Simulation summary

Eu2CdZn [P4/mmm], at 2 GPa
functional: r2SCAN meta-GGA
magnetic moment per atom: 3.52 μB/atom

orthorhombic Ru2CoRh [Pmm2]
functional: r2SCAN meta-GGA
remark: not the ground state
magnetic moment per atom: 0.48 μB/atom

monoclinic Ru2CoNi [P2/m], using the Fe2CoNi cell parameters
functional: DFT (PBE)
magnetic moment per atom: 0.25 μB/atom

tetragonal Sr2Cu3O4Cl2 [I4/mmm]
functional: r2SCAN meta-GGA
magnetic moment per atom: 0.10 μB/atom

rhombohedral MnSnSe3 [R3], -1% [0001] uniaxial strain
functional: WC
magnetic moment per atom: 0.70 μB/atom

bcc iron [Im-3m]
functional: WC
magnetic moment per atom: 2.12 μB/atom
measured: saturation moment per atom 2.2 μB (bcc)

tetragonal HfZrCrN3 [I4mm]
functional: r2SCAN meta-GGA
magnetic moment per atom: 0.47 μB/atom

cubic TmNiAs [F-43m]
functional: DFT (PBEsol)
magnetic moment per atom: 0.59 μB/atom

IrCo3 [P-6m2], +1% biaxial strain in the (0001) plane
functional: revTPSS
magnetic moment per atom: 1.36 μB/atom

FeCl2 [C2/m], -1.5% biaxial strain in the (001) plane
functional: DFT (PBEsol)
remark: not the ground state
magnetic moment per atom: 0.00 μB/atom
measured: unstrained FeCl2 (R-3m): saturation moment per atom 1.467 μB (single crystal, in a saturating field, 4.2 K, saturation magnetisation above the metamagnetic transition)

trigonal CoCu [P3m1]
functional: DFT (PBE)
magnetic moment per atom: 0.82 μB/atom

orthorhombic Sb2TiAlO6 [Pmm2]
functional: DFT (PBE)
magnetic moment per atom: 0.06 μB/atom